Simulation summary

| crystal | symmetry | system | method | remark | result | lab value |
|---|---|---|---|---|---|---|
| trigonal Al3GaS4F4 | No. 156 | - | LDA | - | E_f -2.03 eV per atom | - |
| rhombohedral Ga2Al2B3As7 | No. 160 | 10 GPa | r²SCAN | - | calculated minimum direct band gap 0.511 eV | - |
| monoclinic Zn2Cd3SeTe4 | No. 8 | - | r²SCAN | - | d_avg (Zn site to first-shell neighbours) 2.811 Å | - |
| orthorhombic nickel monosilicide | No. 59 | - | MACE-MPA-0 (machine-learned potential) | doubtful: it relaxed to a cell whose proportions differ from the given one's by over 8% | volume per atom 11.5 Å³ per atom | NiSi (Pnma): volume = 12.10 Å³/atom (diffraction) |
| monoclinic Ca4Mg2As2BiSb | No. 8 | - | GGA-PBEsol | - | volume per atom 27.6 Å³ per atom | - |
| tetragonal Mo2NbGe2 | No. 127 | - | r²SCAN | - | calculated bandgap energy 0.00 eV | - |
| tetragonal AgInAl5 | No. 123 | in the AgInGa5 lattice | HISS+SOC | - | calculated bandgap energy 0.00 eV | - |
| orthorhombic Cu3BiO6 | No. 65 | - | GGA-PBEsol | - | calculated bandgap energy 0.00 eV | - |